Calculated properties

With r²SCAN, we obtain for ZnPdGd (P6̄2m, #189) (remark: the magnetic order is undecided) a largest local moment of 7.12 μB, a volume magnetization μ_0M of 0.00 T, a magnitude of the spin polarisation P at the Fermi energy of 0.00 % and an energetic preference for ferromagnetism over the lowest-lying alternative ordering of -1 meV per magnetic atom. Calculations on Co₁₀Ba₃O₁₇ (R3̄m, #166) with r²SCAN (remark: the magnetic order is undecided) yield a largest local moment of 2.72 μB, a volume magnetization μ_0M of 0.13 T, a magnitude of the spin polarisation P at the Fermi energy of 42 % and an energetic preference for ferromagnetism over the lowest-lying alternative ordering of -49 meV per magnetic atom. Calculations on IrCoCa₂O₆ (P2₁/c, #14) with HSE yield a largest local moment of 2.59 μB, a volume magnetization μ_0M of 0.00 T and an energetic preference for ferromagnetism over the lowest-lying alternative ordering of -18 meV per magnetic atom. Calculations on Mn₃NiY₄O₁₂ (P1̄, #2) with r²SCAN yield a largest local moment of 3.27 μB, a volume magnetization μ_0M of 0.689 T and an energetic preference for ferromagnetism over the lowest-lying alternative ordering of 6 meV per magnetic atom. With r²SCAN+rVV10, we obtain for V₂Mg₂CuO₈ (P2₁/c, #14) (remark: the magnetic order is undecided) a largest local moment of 0.67 μB, a volume magnetization μ_0M of 0.08 T and an energetic preference for ferromagnetism over the lowest-lying alternative ordering of 0.0 meV per magnetic atom. Calculations on Fe₅Mn₅Si₆ (Amm2, #38) with r²SCAN yield a largest local moment of 3.23 μB, a volume magnetization μ_0M of 1.48 T, a magnitude of the spin polarisation P at the Fermi energy of 44.7 % and an energetic preference for ferromagnetism over the lowest-lying alternative ordering of 20 meV per magnetic atom. With r²SCAN+U, we obtain for SrMnSeO6 (P312) a largest local moment of 2.58 μB, a volume magnetization μ_0M of 0.00 T and an energetic preference for ferromagnetism over the lowest-lying alternative ordering of -1 meV per magnetic atom. With r²SCAN+U, we obtain for MoUO₅ (Pcca, #54) a largest local moment of 0.89 μB, a volume magnetization μ_0M of 0.00 T and an energetic preference for ferromagnetism over the lowest-lying alternative ordering of -6 meV per magnetic atom. Calculations on Mn3Al2Ge3O12 (Ia-3d) with r²SCAN+U (remark: the magnetic order is undecided) yield a largest local moment of 4.38 μB, a volume magnetization μ_0M of 0.00 T and an energetic preference for ferromagnetism over the lowest-lying alternative ordering of -3 meV per magnetic atom. With r²SCAN+rVV10, we obtain for K₂Cu(C₂O₄)₂·4H₂O (P2₁/c, #14) (remark: the magnetic order is undecided) a largest local moment of 0.67 μB, a volume magnetization μ_0M of 0.04 T and an energetic preference for ferromagnetism over the lowest-lying alternative ordering of 0.0 meV per magnetic atom. Calculations on monoclinic FeGe with r²SCAN yield a largest local moment of 2.55 μB, a volume magnetization μ_0M of 0.93 T, a magnitude of the spin polarisation P at the Fermi energy of 23 % and an energetic preference for ferromagnetism over the lowest-lying alternative ordering of 29 meV per magnetic atom. As measured, it has an ordered moment of 0.8 μB (monoclinic (CoGe type), for Fe, 20 K, 2c site, average over incommensurate modulation). As measured, FeGe (cubic B20, P213) has a saturation moment per atom of 0.5 μB. Calculations on Co₃FeZr₂ (R3̄m, #166) with revTPSS yield a largest local moment of 2.00 μB, a volume magnetization μ_0M of 0.45 T, a magnitude of the spin polarisation P at the Fermi energy of 30 % and an energetic preference for ferromagnetism over the lowest-lying alternative ordering of 9 meV per magnetic atom. With r²SCAN, we obtain for MnZn₄Se₅ (Cm, #8) a largest local moment of 4.26 μB, a volume magnetization μ_0M of 0.00 T and an energetic preference for ferromagnetism over the lowest-lying alternative ordering of -46 meV per magnetic atom. Calculations on Fe3Sn4 (C2/m) with r²SCAN yield a largest local moment of 2.66 μB, a volume magnetization μ_0M of 0.00 T, a magnitude of the spin polarisation P at the Fermi energy of 0.00 % and an energetic preference for ferromagnetism over the lowest-lying alternative ordering of -18.7 meV per magnetic atom. With r²SCAN, we obtain for MgCu4Sn-type Ni₄MgY (remark: the magnetic order is undecided) a largest local moment of 0.16 μB, a volume magnetization μ_0M of 0.07 T, a magnitude of the spin polarisation P at the Fermi energy of 26 % and an energetic preference for ferromagnetism over the lowest-lying alternative ordering of 1 meV per magnetic atom. With HSE, we obtain for RuZnLaSrO₆ (Pc, #7) a largest local moment of 1.62 μB, a volume magnetization μ_0M of 0.00 T and an energetic preference for ferromagnetism over the lowest-lying alternative ordering of -10 meV per magnetic atom. Calculations on Sr2PbO4-type Mn₂GeO₄ with r²SCAN+U yield a largest local moment of 4.19 μB, a volume magnetization μ_0M of 0.00 T and an energetic preference for ferromagnetism over the lowest-lying alternative ordering of -75 meV per magnetic atom. Calculations on TiMnSr₃O₇ (I4mm, #107) with r²SCAN yield a largest local moment of 2.44 μB, a volume magnetization μ_0M of 0.00 T and an energetic preference for ferromagnetism over the lowest-lying alternative ordering of -56 meV per magnetic atom. With r²SCAN, we obtain for Ni₂PrCaO₆ (P2₁/m, #11) (remark: 4f moments left out) a largest local moment of 0.63 μB, a volume magnetization μ_0M of 0.11 T, a magnitude of the spin polarisation P at the Fermi energy of 100 % and an energetic preference for ferromagnetism over the lowest-lying alternative ordering of 24 meV per magnetic atom. Calculations on scheelite-type MoEuO₄ with r²SCAN+U+rVV10 yield a largest local moment of 6.45 μB, a volume magnetization μ_0M of 1.01 T, a magnitude of the spin polarisation P at the Fermi energy of 100 % and an energetic preference for ferromagnetism over the lowest-lying alternative ordering of 11 meV per magnetic atom. With r²SCAN, we obtain for Al₆CoFe₅ (P2/m, #10) (remark: the magnetic order is undecided) a largest local moment of 2.22 μB, a volume magnetization μ_0M of 0.00 T, a magnitude of the spin polarisation P at the Fermi energy of 0.00 % and an energetic preference for ferromagnetism over the lowest-lying alternative ordering of -2 meV per magnetic atom. Calculations on La3Mn2S6Cl (P21) with r²SCAN yield a largest local moment of 4.25 μB, a volume magnetization μ_0M of 0.00 T and an energetic preference for ferromagnetism over the lowest-lying alternative ordering of -40 meV per magnetic atom. Calculations on Ca3Mo2O7 (Cc) with r²SCAN+U yield a largest local moment of 1.05 μB, a volume magnetization μ_0M of 0.00 T and an energetic preference for ferromagnetism over the lowest-lying alternative ordering of -39.1 meV per magnetic atom. With r²SCAN+U, we obtain for WMoO4 (P21/c) a largest local moment of 1.66 μB, a volume magnetization μ_0M of 0.66 T, a magnitude of the spin polarisation P at the Fermi energy of 100 % and an energetic preference for ferromagnetism over the lowest-lying alternative ordering of 40 meV per magnetic atom. With r²SCAN+U, we obtain for crichtonite-type Ti₁₈Mn₃BaO₃₈ (remark: the magnetic order is undecided) a largest local moment of 4.29 μB, a volume magnetization μ_0M of 0.19 T and an energetic preference for ferromagnetism over the lowest-lying alternative ordering of -4 meV per magnetic atom. Calculations on Fe3Co4Ga (Im-3m) with r²SCAN yield a largest local moment of 3.05 μB, a volume magnetization μ_0M of 1.89 T, a magnitude of the spin polarisation P at the Fermi energy of 64 % and an energetic preference for ferromagnetism over the lowest-lying alternative ordering of 198.6 meV per magnetic atom. Calculations on full-Heusler GaFeCo₂ with r²SCAN yield a largest local moment of 2.95 μB, a volume magnetization μ_0M of 1.32 T and a magnitude of the spin polarisation P at the Fermi energy of 6 %. When it is measured, the saturation moment per atom is 1.292 μB. With r²SCAN, we obtain for FeBaO₃ (P4/mbm, #127) a largest local moment of 3.16 μB, a volume magnetization μ_0M of 0.75 T, a magnitude of the spin polarisation P at the Fermi energy of 100 % and an energetic preference for ferromagnetism over the lowest-lying alternative ordering of 14 meV per magnetic atom. Experiment gives FeBaO3 (cubic perovskite, Pm-3m) a saturation moment per atom of 0.7 μB (powder, in a saturating field, magnetisation). Calculations on V2Mn3Ga (P-3m1) with r²SCAN yield a largest local moment of 3.07 μB, a volume magnetization μ_0M of 0.63 T and a magnitude of the spin polarisation P at the Fermi energy of 1 %. With r²SCAN, we obtain for Co₅CaP₃ (Cmcm, #63) a largest local moment of 1.14 μB, a volume magnetization μ_0M of 0.00 T, a magnitude of the spin polarisation P at the Fermi energy of 0.00 % and an energetic preference for ferromagnetism over the lowest-lying alternative ordering of -6 meV per magnetic atom. With r²SCAN+U, we obtain for MoV₃O₆ (R3, #146) a largest local moment of 1.61 μB, a volume magnetization μ_0M of 0.00 T and an energetic preference for ferromagnetism over the lowest-lying alternative ordering of -64 meV per magnetic atom. With r²SCAN, we obtain for Tb₅GeSi₂ (I4/mcm, #140) (remark: 4f moments left out; the magnetic order is undecided) a largest local moment of 0.18 μB, a volume magnetization μ_0M of 0.08 T, a magnitude of the spin polarisation P at the Fermi energy of 52 % and an energetic preference for ferromagnetism over the lowest-lying alternative ordering of 2 meV per magnetic atom.